MACE-MPA-0+D3(BJ) (machine-learned potential) predicts that ScAl3N4 (Pm-3m) has a volume of 9.2 Å³ per atom.
MACE-MPA-0+D3(BJ) (machine-learned potential) gives LaCuOS (lanthanum copper oxysulfide) (P4/nmm, No. 129) a volume of 16.3 Å³ per atom. Experiment gives it a volume of 17.00 Å³/atom (diffraction).
PET-OMat-S+D3(BJ) (machine-learned potential) gives In1 K1 Te2 (I4/mcm, No. 140) a volume of 33.5 Å³ per atom. In experiments on it, the volume is 33.53 Å³/atom (diffraction).
DFT (PBE) predicts that C2 Si1 Zr1 (R3m, No. 160) has a volume of 13.4 Å³ per atom.
r2SCAN meta-GGA gives ordered K$_{2}$Se$_{0.75}$S$_{0.25}$ (Pm$\bar{3}$m, No. 221) a volume of 36.8 Å³ per atom.
MACE-MPA-0 (machine-learned potential) predicts that B1 C1 Ta4 (I422, No. 97) has a volume of 13.4 Å³ per atom.
r2SCAN meta-GGA predicts that ordered Cs$_{1.5}$K$_{0.5}$Ag$_{2}$TiTe$_{4}$ (Amm2, No. 38) has a volume of 35.9 Å³ per atom.
r2SCAN meta-GGA predicts that ZrTiO4 (Pc) has a volume of 11.0 Å³ per atom.
MACE-MPA-0 (machine-learned potential) predicts that Ba1 H3 Na1 Pd1 (P6$_{3}$/mmc, No. 194) has a volume of 16.4 Å³ per atom.
DFT (PBEsol) predicts that Bi1 O2 Sc1 Se1 (Cmcm, No. 63) has a volume of 16.6 Å³ per atom.
DFT (PBEsol) predicts that L10 PdPt (P4/mmm) has a volume of 14.7 Å³ per atom.
DFT (PBE) predicts that ZnTe (zinc telluride) has a volume of 29.3 Å³ per atom. When it is measured, the volume is 28.22 Å³/atom (diffraction).
PET-OMat-S (machine-learned potential) gives 2H-barium manganite (P6$_{3}$/mmc, No. 194) a volume of 14.4 Å³ per atom. As measured, it has a volume of 13.54 Å³/atom (diffraction).
DFT (PBEsol) predicts that WSiC2 (R3m) has a volume of 11.5 Å³ per atom.
DFT (PBE) predicts that LiBC5 (Amm2) has a volume of 9.3 Å³ per atom.
PET-MAD-S 1.6 (machine-learned potential) predicts that Bi1 Cl12 Y3 (Im$\bar{3}$m, No. 229) has a volume of 37.4 Å³ per atom.
DFT (PBE) gives Al4 Cu1 Ir1 (I422, No. 97) a volume of 15.4 Å³ per atom.
MACE-MPA-0 (machine-learned potential) gives Cd4TeSe3 (P-43m) a volume of 31.8 Å³ per atom.
rev-vdW-DF2 predicts that LiGaI$_{4}$ (lithium tetraiodogallate) (P$\bar{4}$m2, No. 115) has a volume of 34.6 Å³ per atom.
DFT (PBE) predicts that Al2 In1 N6 Sc2 Y1 (C2, No. 5) has a volume of 11.4 Å³ per atom.
DFT (PBEsol) predicts that delafossite copper scandium oxide (R$\bar{3}$m, No. 166) has a volume of 12.5 Å³ per atom. When it is measured, the volume is 12.75 Å³/atom (diffraction).
DFT (PBE) predicts that Be1 Se2 Zn1 (I$\bar{4}$2d, No. 122) has a volume of 20.2 Å³ per atom.
GFN1-xTB (tight binding) predicts that ordered Al$_{0.5}$Ga$_{0.5}$P (Cm, No. 8) has a volume of 21.9 Å³ per atom.
DFT (PBE) gives Ga2Al2Sb3As (Fmm2) a volume of 28.3 Å³ per atom.